Calculated properties

(110) chalcopyrite ZnGeP$_{2}$ surface, 9.7 Å film; LDA; theoretical direct band gap: 1.105 eV [observed: bulk ZnGeP2 (I-42d): smallest direct gap = 2.39 eV (300 K, reflectance spectra)]
Bi2Te2Se (R-3m), sheet, 2 layers; HSE06@PBE; theoretical direct band gap: 0.813 eV [observed: bulk Bi2Te2Se (R-3m): band gap = 0.3 eV]
(010) orthorhombic RuTeSe surface (Pmn2$_{1}$), 18.5 Å film; PBEsol (remark: doubtful: the gap is so narrow that the bands may be crossed or inverted); theoretical direct band gap: 0.282 eV
K2NaAlAs2 (Ibam), (010) surface, 15.1 Å film; HSE06@PBE; theoretical direct band gap: 1.532 eV
monoclinic In$_{2}$Ga$_{2}$Se$_{3}$Te (Pm), isolated sheet, 2 layers; r2SCAN+rVV10; theoretical direct band gap: 1.304 eV
orthorhombic InGaAlSb$_{3}$ (Imm2); PBEsol; theoretical direct band gap: 0.195 eV
(11-20) 2H-Ge surface, 6.0 Å film, hydrogen-capped; HSE06; theoretical direct band gap: 3.040 eV
zinc-blende BP (F-43m), (110) surface, 6.4 Å film; HSE06; theoretical direct band gap: 2.405 eV [observed: BP (F-43m): smallest direct gap = 4.25 eV (film, photo- and electroreflectance)]
Hg2Mg3S4Se (R3m), (11-20) surface, 4.1 Å film; HSE06; theoretical direct band gap: 2.977 eV
BaWO4 (I41/amd); HSE06@PBE; theoretical direct band gap: 6.281 eV
GeBi2Se2Te2 (R3m), sheet, 1 layer; HSE03; theoretical direct band gap: 0.869 eV
(110) zinc-blende SiGe surface (F-43m), 15.9 Å film, hydrogen-capped; optB86b-vdW; theoretical direct band gap: 0.935 eV
(100) orthorhombic HfTiO$_{4}$ surface (Pmma), 7.8 Å film; HSE06; theoretical direct band gap: 4.370 eV
(11-20) wurtzite InN surface, 5.4 Å film; PBE; theoretical direct band gap: 0.377 eV [observed: bulk InN (P63mc): band gap = 0.7 eV (approximate)]
CuPt-ordered InGaAs2 (R3m), (11-20) surface, 12.5 Å film; HSE06; theoretical direct band gap: 1.403 eV [observed: bulk Ga0.5In0.5As (alloy, F-43m): band gap = 0.81 eV]
(010) monoclinic Ga$_{2}$Al$_{3}$P$_{2}$As$_{3}$ surface (Cm), 7.9 Å film; PBEsol; theoretical direct band gap: 1.344 eV